First-principles data

Crystal & Space group & System & Theory & Remark & Result & measured \\
\hline
In2GeS & I-42d & - & PET-OMAD-S+D3(BJ) (machine-learned potential) & - & volume 27 Å³/atom & - \\
TiAg$_{2}$BeS$_{4}$ & I-42m & - & PET-OMAD-S (machine-learned potential) & - & elastic constant C44 19.54 GPa; Poisson's ratio (Hill average) 0.389; longitudinal speed of sound in a polycrystal 4.843 km/s; transverse speed of sound in a polycrystal 2.068 km/s; elastic Debye temperature 258.4 K & - \\
WNbS$_{4}$ & C2/m & - & BEEF-vdW & - & calculated band gap 0.0 eV & - \\
Sr4SnPbO8 & C2/m & - & SG4 & doubtful & hole mass (harmonic mean over directions) 5.737 m_e & - \\
vanadium(V) fluoride (VF$_{5}$) & P4/n & - & HSE06+D3 & doubtful: two programs disagree under rVV10 & lowest optical phonon at the zone centre (negative if imaginary) 10.80 cm⁻¹ & - \\
cubic boron monophosphide & - & under uniaxial strain of -1.2% in the [001] direction & r²SCAN & - & energy relative to the unstrained cell 1.841 meV/atom; uniaxial stress, positive in tension -4.064 GPa & - \\
barium dicarbide (BaC$_{2}$) & C2/c & - & GGA-PBEsol & - & volume 23 Å³/atom & - \\
SnPb$_{2}$S$_{2}$Te & P-3m1 & - & SCAN & doubtful & mean electron mass 0.13 m_e & - \\
BeCdZn2Te4 & R3m & - & r²SCAN & without LO-TO splitting & top optical phonon 465 cm-1 & - \\
SnAuNi$_{2}$ & I4/mmm & - & LDA & - & density of states within about 0.4 eV of the Fermi level 0.538 states/eV per atom & - \\
Ga$_{2}$Ag$_{2}$GeO$_{6}$ & C2/m & under 12 GPa & GGA-PBEsol & - & lowest optical phonon at the zone centre (negative if imaginary) 47.46 cm⁻¹ & - \\
ZnPd$_{2}$Sc$_{3}$ & P4/mmm & - & PET-OMat-S (machine-learned potential) & - & bulk modulus 95 GPa & - \\
α-tin(II) selenide & - & - & optB88-vdW & - & volume 29 Å³/atom & SnSe (Fm-3m): volume = 27.27 Å³/atom (diffraction) \\
TlPS$_{2}$TeSe & P1 & - & PBEsol+D3(BJ) & doubtful & mean electron mass 0.32 m_e & - \\
BiSbO$_{3}$ & Pna2$_{1}$ & - & MACE-MPA-0 (machine-learned potential) & - & volume 20 Å³/atom & - \\
PtLaGe$_{3}$ & I4mm & under uniaxial strain of -1.5% in the [001] direction & r²SCAN & - & volume 20 Å³/atom & - \\